DFT results

Calculations on Mg5CdO6 (C2/m) with r2SCAN yield an atomic volume of 10.0 Å3/atom.
With r2SCAN, we obtain for C4N6 (Cmce) an atomic volume of 14.7 Å3/atom. Measurements on C4N6 (Cmce) find a volume of 14.21 Å³/atom (150 K, diffraction).